DFT (PBEsol) gives ordered YAuSi0.25Ge0.75 [Cm, no. 8] (under biaxial strain of -1.2% in the (010) plane) an electronic DOS in a window of about ±0.4 eV centered on the Fermi energy of 0.321 states/eV per atom, a ΔE vs. the undeformed cell of 2.980 meV/atom and a mean in-plane stress (negative in compression) of -2.054 GPa.
PET-OMat-S (machine-learned potential) gives PtZn2Al [P63/mmc, no. 194] (remark: without LO-TO splitting) a highest optical phonon frequency at Γ of 339 cm^-1.
optB88-vdW gives IrSi (iridium monosilicide) [P63/mmc, no. 194] a cell volume per atom of 16 Å^3/atom. Experiment gives IrSi (Pnma) a volume of 13.99 Å³/atom (diffraction).
HSE06 hybrid DFT gives MnGe [P213] a magnetic moment of 1.3 Bohr magnetons per atom. Experimentally, it has a saturation moment per atom of 1 μB (cubic B20 (FeSi type), ceramic, high-field magnetisation).
r2SCAN meta-GGA gives Mg3N2 [P-3m1] (-1.5% biaxial strain in the (11-20) plane) a cell volume per atom of 11 Å^3/atom.
mBEEF gives Hf2W2N3 [Imm2] a calculated Eg of 0.0 eV.
PET-OMat-S (machine-learned potential) predicts that Nb2Co3Al [P4/mmm, no. 123] has a formation energy per atom of -0.2 eV/atom.
DD-RSH-CAM predicts that MgGa2S4 [R3m] has a calculated Eg of 1.9 eV.
r2SCAN meta-GGA gives an atomically thin sheet of CrOCl (chromium(III) oxychloride) (uniaxial strain εyy = -0.5%, y in-plane and ⊥ shortest lattice vector) a unit-cell edge length a of 3.193 Å, a lattice parameter b of 3.849 Å, a mean nearest-neighbour distance of 2.091 Å, a vertical distance between the top and bottom atoms of 5.078 Å, a shortest Cl–neighbor distance in the first coordination shell of 2.325 Å and a longest center-to-vertex distance in the Cl coordination polyhedron of 2.325 Å.
OFR2 predicts that CoNiP [P4/nmm] (+3% biaxial strain in the (100) plane) has a cell volume per atom of 11 Å^3/atom.
SevenNet-0 (machine-learned potential) predicts that TiCoPtAl [Pmma, no. 51] (+1.5% axial strain along [010] at fixed cross-section) has a ΔE vs. the undeformed cell of 2.155 meV/atom and a longitudinal stress in uniaxial tension (+) or compression (−) of 3.227 GPa.
DFT (PBEsol) predicts that Ruddlesden-Popper Sr2TiO4 [I4/mmm] (+1.5% biaxial strain in the (001) plane) has a cell volume per atom of 14 Å^3/atom. When unstrained Sr2TiO4 (I4/mmm) is measured, the volume is 13.58 Å³/atom (diffraction).
r2SCAN meta-GGA gives TiMnSb [P4/nmm, no. 129] a unit-cell edge length a of 4.122 Å, a c-axis length of 6.059 Å, a calculated density of 7.244 g/cc and a mean nearest-neighbour distance of 2.567 Å.
DFT (PBEsol) predicts that inverse Heusler Fe2CoGe (under biaxial strain of +1% in the (110) plane) has a cell volume per atom of 11 Å^3/atom.
r2SCAN meta-GGA predicts that CoPd2Zn [P4mm, no. 99] has a magnetic moment of 0.5 Bohr magnetons per atom.
RS-DDH predicts that CH3N3O2S [P-1, no. 2] (at a pressure of 1 GPa) has a calculated minimum vertical band gap of 7.570 eV.
r2SCAN+D3(BJ) predicts that C8H5NiS5 [P21, no. 4] has a unit-cell edge length a of 5.836 Å, a lattice parameter b of 7.841 Å, a c-axis length of 11.56 Å, a calculated density of 2.022 g/cc, a mean nearest-neighbour distance of 1.358 Å and a lattice angle β of the conventional cell of 96.61 degrees. Experiment gives it a = 5.918, b = 7.933, c = 11.732 Å (293 K, X-ray diffraction, on the paper's own axes).
EAM (force field) predicts that Ta3Mo4 [I4mm] (remark: without LO-TO splitting) has a highest optical phonon frequency at Γ of 222 cm^-1.
PBEsol+DMFT gives CoNiPt2 [P-6m2, no. 187] (lattice parameters set to CoNiCu2 values) a calculated Eg of 0.0 eV.
DFT (PBEsol) gives SnGe5Se5Te [P2/m, no. 10] (at a pressure of 3 GPa) a power reflection coefficient at 589 nm of 77.05 %, an index of refraction at 589 nm of 3.550, an extinction coefficient at 589 nm of 6.416, an index of refraction at 193 nm of 1.468 and an extinction coefficient at 193 nm of 1.834.
SevenNet-0 (machine-learned potential) predicts that Mn2AlB2 MAB phase [Cmmm] (+1.2% biaxial strain in the (100) plane) has a ΔE vs. the undeformed cell of 1.479 meV/atom and a mean in-plane stress (negative in compression) of 2.084 GPa.
DFT (PBEsol) predicts that BaCo2Pb2 [I4/mmm, no. 139] has a cell volume per atom of 23 Å^3/atom.
vdW-DF2 predicts that CdGaSbSe [R3m, no. 160] has a lowest zone-centre optic mode frequency (negative when imaginary) of 37.11 cm^-1.
optPBE-vdW predicts that thortveitite-type manganese(II) pyroarsenate (FM) has a calculated Eg of 0.4 eV.